- CsTeSeO<sub>6</sub> (Imma, no. 74): SevenNet-l3i5 (machine-learned potential) bulk elastic modulus 101 GPa
- CaZrRh<sub>2</sub>In<sub>10</sub> (Pmmm, no. 47): PBEsol DOS within ~0.4 eV of E<sub>F</sub> 0.420 states/eV per atom
- InGa<sub>3</sub>AlN<sub>5</sub> (Cm, no. 8), +3% strain along [100], no Poisson relaxation: GFN1-xTB (tight binding) elastic strain energy 6.236 meV per atom, σ (uniaxial, tension positive) 4.788 GPa
- TaNbC<sub>2</sub> (P-6m2, no. 187): PET-OMat-S (machine-learned potential) lowest Γ-point phonon frequency excluding acoustic modes (imaginary reported as negative) 122.0 cm⁻¹
- ZrTiSi<sub>2</sub> (Cmmm, no. 65): r2SCAN DOS within ~0.2 eV of E<sub>F</sub> 0.516 states/eV per atom
- Cs<sub>4</sub>BaBr<sub>6</sub> (R-3c, no. 167), under uniaxial strain of +3.6% in the [11-20] direction: PBEsol m<sub>e</sub>* 0.35 m_0
- Ba3WS6 (Fm-3m): PET-OMat-S (machine-learned potential) volume 30 Å3/atom
- InAlAsSb (Pmm2, no. 25), under biaxial strain of +2.4% in the (001) plane: PBE cell length a 4.449 Å, b-axis length 4.492 Å, unit cell dimension c 6.031 Å, theoretical density 4.662 g/cc, mean NN distance 2.636 Å, minimum first-shell coordination distance d<sub>min</sub> of As 2.571 Å
- alpha-lithium nitride, under biaxial strain of +1% in the (0001) plane: HSE06@PBE computed E<sub>gap</sub> 2.1 eV; vs experiment: unstrained Li3N (P6/mmm): band gap 2.2 eV (300 K)
- B1 potassium fluoride: revPBE+D3(BJ) (remark: doubtful) hole conductivity effective mass (directional harmonic mean) 2.946 m_0
- Mg2SnSiO6 (Cm), on the lattice of Mg2SiGeO6: PBE (remark: doubtful) hole conductivity effective mass (directional harmonic mean) 4.029 m_0
- Fe<sub>2</sub>PtPdNi<sub>4</sub> (Pmmm, no. 47): PBEsol d<sub>max</sub> from Fe to its first coordination shell 2.568 Å
- CrMoN2 (Cm), +2.4% biaxial strain in the (100) plane: PBEsol cell length a 9.449 Å, b-axis length 5.663 Å, unit cell dimension c 5.501 Å, theoretical density 7.941 g/cc, (100) out-of-plane strain -1.605 %
- zeta′-Au<sub>5</sub>Sn, under biaxial strain of -0.8% in the (10-10) plane: MACE-MPA-0 (machine-learned potential) volume 19 Å3/atom; vs experiment: unstrained Au5Sn (R32): volume 17.88 Å³/atom (diffraction)
- MnFe<sub>2</sub>Al (I4/mmm, no. 139), under biaxial strain of +1% in the (100) plane: PBEsol volume 11 Å3/atom
- Ga3AlAs2Bi2 (Cm), on the lattice of Ga3AlAs2Sb2: PBEsol mean NN distance 2.488 Å, mean bond length between the Bi site and its 4 nearest neighbours 2.667 Å
- Ge7Si (Pmn21): PBEsol ΔE<sub>f</sub> 0.0 eV/atom
- ZrRuN<sub>2</sub> (R-3m, no. 166), strained +1.2% in shear between [0001] and [1-100]: PBEsol mean NN distance 2.163 Å, minimum first-shell coordination distance d<sub>min</sub> of Ru 2.139 Å, d<sub>max</sub> from Ru to its first coordination shell 2.154 Å
- InPt (Pm-3m, no. 221), lattice fixed to that of InRh: PBEsol (remark: without LO-TO splitting) highest-frequency Γ mode without LO–TO splitting 160 cm⁻¹
- HfSn<sub>3</sub>O<sub>8</sub> (Cmmm, no. 65), at 3 GPa: r2SCAN d<sub>max</sub> from Hf to its first coordination shell 2.192 Å, relative volume change -1.220 %
- CLYC (Cs<sub>2</sub>LiYCl<sub>6</sub>) (P4/mmm, no. 123), P4/mmm ordered phase, 33% dissimilar pairs: r2SCAN total energy with respect to the Fm-3m-ordered phase 77.17 meV per atom
- PbHgSe<sub>2</sub>, two-dimensional (2D) nanosheet, under an in-plane biaxial strain of +0.75%: PBEsol (remark: doubtful) EA 5.5 eV
- HfSi<sub>5</sub>C<sub>6</sub> (P3m1, no. 156): PBE (remark: without LO-TO splitting) highest-frequency Γ mode without LO–TO splitting 888 cm⁻¹
- AlInGa2As4 (P-4m2, no. 115), ε = -2.25% along [110], all other strain components zero: MACE-MPA-0 (machine-learned potential) elastic strain energy 3.365 meV per atom, σ (uniaxial, tension positive) -1.974 GPa